Simulation summary

As measured, unstrained BP (F-43m) has a volume of 11.77 Å³/atom (diffraction). When zinc-blende BP (F-43m) (under uniaxial strain of -1.5% in the [111] direction) is calculated with PBE+D3, the volume per atom is 11.6 Å^3/atom.